Simulation summary

| Formula | Space group | Case | expt. | Functional | Remark | Result |
|---|---|---|---|---|---|---|
| BaAl2ZrO6 | R32 | at 4 GPa | - | GLLB-SC | - | theoretical energy gap 5.62 eV |
| SrNbO₃ | Pm-3m | on the lattice of SrTiO3 | - | GGA-PBE | - | DOS at the Fermi level 0.206 states/eV per atom |
| Ti3W2Al11 | P4mm | -2.4% uniaxial strain along [110], other dimensions held | - | GGA-PBE | - | theoretical energy gap 0.00 eV |
| ordered NiGe₀.₅Si₀.₅ | Pmc2₁ | -1% biaxial strain in the (010) plane | - | PET-MAD-S 1.6 (machine-learned potential) | - | strain energy E_s 1.834 meV atom⁻¹; ⟨σ_∥⟩ (tension positive) -2.359 GPa |
| LuTaO4 | P-4m2 | - | - | SevenNet-0 (machine-learned potential) | without LO-TO splitting | highest phonon wavenumber at q = 0 (without LO–TO splitting) 678 cm-1 |
| PtZnO₂ | P4/nmm | - | - | WC | - | theoretical energy gap 0.73 eV |
| Ba₄SbNbS₈ | C2/m | -2.4% uniaxial strain along [010] | - | GGA-PBE | doubtful | near-Fermi-level density of states (DOS, window half-width ≈ 0.4 eV) 0.199 states/eV per atom |
| ordered Hf₀.₇₅Zr₀.₂₅O₂ | I-42m | +2% uniaxial strain along [001] | - | vdW-DF-cx | - | theoretical min. direct gap 4.491 eV |
| PtPdSi₂ | P2₁/m | -1% biaxial strain in the (001) plane | - | GGA-PBEsol | - | atomic volume 14.6 Å^3/atom |
| CdAl₄ | R-3m | +1% uniaxial strain along [11-20] | - | GGA-PBEsol | - | unit cell dimension c 36.01 Å; density 4.208 g/cc; mean nearest-neighbour (NN) spacing 2.835 Å; minimum first-shell coordination distance d_min of Al 2.812 Å; longest center-to-vertex distance in the Al coordination polyhedron 3.077 Å; average lateral strain -0.476 % |
| In₂Se₃ | - | 2D sheet | - | GGA-PBEsol | - | IP 6.17 eV |
| ordered Mg₀.₅Zn₀.₅O | P-4m2 | -1.2% biaxial strain in the (100) plane | - | PET-MAD-S 1.6+D3(BJ) (machine-learned potential) | - | atomic volume 11.5 Å^3/atom |
| Na₅LiF₆ | C2/m | -1% uniaxial strain along [100] | - | GGA-PBEsol | - | theoretical min. direct gap 6.363 eV |
| TaRuCN | P3m1 | - | - | PET-OMat-S (machine-learned potential) | - | atomic volume 10.8 Å^3/atom |
| Li₃AgCl₃Br | I4mm | +1% uniaxial strain along [110] | - | HSE06@PBE | - | theoretical energy gap 3.73 eV |
| Cu | Fm-3m | - | melting point = 1356 K (secondary reference point), transverse speed of sound = 2325 m/s (293 K), Debye temperature = 343 K (compiled low-temperature limit) | GGA-PBEsol | - | m.p. 1414 K; isotropic aggregate V_S 2.516 km s⁻¹; θ_D from the mean sound velocity 374.4 K |